With PET-OMAD-S (machine-learned potential), we obtain for Cd1 S2 Zn1 (P4̄m2, No. 115) an average volume per atom of 21.8 Å³ per atom. Calculations on Hf1 Ni2 Si2 (I4/mmm, No. 139) with rSCAN yield a density of states within about 0.2 eV of the Fermi energy of 0.484 states/eV per atom. Experimentally, unstrained SiO2 (P42/mnm) has an optical gap of 8.75 eV (single crystal, 290 K, optical absorption threshold). With GLLB-SC, we obtain for β-cristobalite SiO₂ (I4̄2d, No. 122) (under biaxial strain of +1.5% in the (001) plane) a theoretical minimum direct band gap of 10.28 eV. With PET-MAD-S 1.6 (machine-learned potential), we obtain for C1 Ru1 Zr2 (P6₃/mmc, No. 194) (remark: without LO-TO splitting) an ω_max(Γ) of 539 1/cm.